DFT results

According to GGA-PBEsol, a neutral Se vacancy in BiSeCl in Pnma (24-atom cell, from the pure elements) has a defect formation enthalpy ΔHf of 1.39 eV.

According to GGA-PBE, the (010) surface of PdSe2 in Pa-3 (9.4 Å film) has a D(E) averaged from about 0.2 eV below to about 0.2 eV above EF of 0.416 states/eV per atom.

According to LDA, Pb substituting for Al in AlSb in F-43m (6.25% Pb) has a calculated largest energy gap near the Fermi level of 0.343 eV and a calculated energy separation between the highest filled and lowest empty states of 0.000 eV. Measurements on undoped AlSb (zincblende, F-43m) find a band gap of 1.6 eV (0 K).

At the SevenNet-l3i5 (machine-learned potential) level, the (110) surface of CoCuAl in F-43m (3.9 Å film) shows a surface formation energy of 1.24 J/m².

At the MACE-MPA-0 (machine-learned potential) level, Co2Ir in No. 164 shows an elastic constant C44 of 114.2 GPa, a νH of 0.274, a longitudinal sound velocity vl (polycrystalline) of 5.653 km s⁻¹, a transverse acoustic velocity vT in polycrystalline form of 3.152 km s⁻¹ and a θD from the mean sound velocity of 450.9 K.

At the WC level, a Cu2Ni(110) slab in No. 71 (film thickness 10.2 Å) shows a vacuum work function of 4.99 eV.

At the GGA-PBEsol level, C3GeSi4 in No. 215 shows an isotropic shear modulus μ (Hill approximation) of 104.3 GPa, a polycrystalline Young's modulus (Hill) of 257.9 GPa, a mixing enthalpy with respect to F-43m SiGe and F-43m SiC of 397.2 meV/atom, a νH of 0.236, a Vickers hardness (empirical model) of 15.75 GPa and a longitudinal sound velocity vl (polycrystalline) of 9.140 km s⁻¹.

According to WC, Ca2OPbSr in No. 123 has a calculated band gap Eg of 0.00 eV.

At the r²SCAN level, Co9EuSi2 in No. 141 (remark: doubtful) shows a D(E) averaged from about 0.4 eV below to about 0.4 eV above EF of 1.373 states/eV per atom and a spin polarisation of the electronic states near the Fermi level of -5.31 %.

At the r²SCAN level, a (11-20) film of CuNi (approximately 7 Å thick, {110} in cubic notation) shows a vacuum work function of 4.33 eV.

According to GGA-PBE, As5In6P in No. 8 (remark: doubtful) has a θD from the mean sound velocity of 221.3 K.

According to AM05, the neutral selenium vacancy (next to 3 Mg and 1 Zn) in MgSe2Zn in No. 160 (28-atom host supercell, chemical potentials taken from the elemental phases) (remark: doubtful: it includes the strain energy of another functional's geometry) has a defect formation enthalpy ΔHf of 3.45 eV.

According to MACE-MPA-0 (machine-learned potential), antimony substituting for silicon (site 2 of 2) in CGe3Si4 in No. 160 ((111)-oriented, in-plane biaxial strain of +3%, 1 of 16 sites doped) has a substitution energy E_sub of 0.13 eV.

According to TPSS, a zincblende HgSe(110) slab (film thickness 6.6 Å) has a CBM depth below vacuum of 4.60 eV.

At the MACE-MPA-0+D3(BJ) (machine-learned potential) level, HfZrCl8 in P2 shows a volume per atom of 28.1 Å³ per atom.

At the r²SCAN level, 6R-CaSi2 in R-3m shows a unit-cell parameter a of 3.868 Å and a cell length c of 30.34 Å. Measurements on it find a = 3.855, c = 30.6 Å (C12).

At the GGA-PBE level, P substituting for Si (site 3 of 11) in SnSi11 in Cm (1 in 33) shows a calculated largest energy gap near the Fermi level of 0.458 eV and a calculated energy separation between the highest filled and lowest empty states of 0.000 eV.

According to r²SCAN+SOC, a neutral gallium-on-antimony antisite (site 2 of 2) in Ga4In2P3Sb3 in No. 25 (24 atoms per supercell) has a D(E) averaged from about 0.4 eV below to about 0.4 eV above EF of 0.159 states/eV per atom.

According to GGA-PBE, HfSiTa in No. 69 has a bulk modulus B of 175 GPa.

At the GGA-PBEsol level, Al8As3P4Sb in No. 160 shows an electron effective mass of 0.27 mₑ.

At the GGA-PBE level, BaHfSbBi in R3m shows a D(E) averaged from about 0.2 eV below to about 0.2 eV above EF of 0.238 states/eV per atom and an average Fermi velocity of 5.630 10⁵ m/s.

According to PBE0@PBE, a Cs2I6Sn double perovskite(111) slab (film thickness 7.0 Å) has a VBM depth below vacuum of 6.86 eV. In the lab, Cs2I6Sn (Fm-3m) shows an ionisation energy of 5.92 eV (approximate value, X-ray photoelectron spectroscopy).

According to GGA-PBEsol, a GeO4Ti(100) slab in No. 44 (film thickness 7.4 Å) has a surface formation energy of 0.48 J/m².

According to optB86b-vdW, hafnium substituting for zirconium in N2TiZr in No. 166 (25% Hf-doped) has a D(E) averaged from about 0.4 eV below to about 0.4 eV above EF of 0.368 states/eV per atom.

At the PET-MAD-S 1.6 (machine-learned potential) level, CGeSn14 in No. 216 shows a longitudinal sound velocity vl (polycrystalline) of 3.504 km s⁻¹, a transverse acoustic velocity vT in polycrystalline form of 1.848 km s⁻¹ and a θD from the mean sound velocity of 194.5 K.

At the MACE-MPA-0 (machine-learned potential) level, GeO8Sn3 in No. 121 shows a volume per atom of 11.2 Å³ per atom.

According to r²SCAN, Br5Cs2IPb2 in No. 139 has an electron effective mass of 0.21 mₑ.

According to GGA-PBE, a FeLiP(100) slab in No. 129 (film thickness 5.5 Å) (remark: doubtful) has a D(E) averaged from about 0.2 eV below to about 0.2 eV above EF of 0.913 states/eV per atom.

At the r²SCAN+D3(BJ) level, Ga2In2SSe3 in No. 156 shows a volume per atom of 26.2 Å³ per atom.

According to LDA, gray As in No. 166 has an isotropic shear modulus μ (Hill approximation) of 46.85 GPa, a polycrystalline Young's modulus (Hill) of 113.1 GPa, an elastic constant C11 of 162.8 GPa, an elastic constant C12 of 44.11 GPa, an elastic constant C13 of 35.56 GPa and an elastic constant C33 of 71.28 GPa. In experiments on it, the Young's modulus is 39 GPa, the C11 is 130.2 GPa (single crystal, ultrasonic pulse echo), the C12 is 30.3 GPa (single crystal, ultrasonic pulse echo), the C13 is 62.3 GPa (α-As) and the C33 is 59.1 GPa (α-As).

According to LDA, a sheet of GaInSSe in No. 160 (1-layer) has a CBM depth below vacuum of 4.59 eV.

At the GGA-PBEsol level, beta-NNbO shows a crystal density of 6.455 g/cm^3, a mean nearest-neighbour distance of 2.004 Å, a unit-cell parameter a of 4.952 Å, a cell parameter along the b axis of 5.017 Å, a cell length c of 5.168 Å and an interaxial angle β in the conventional cell of 99.95 deg. In experiments on it, a = 4.97, b = 5.033, c = 5.193 Å (298 K, X-ray diffraction, on the paper's own axes).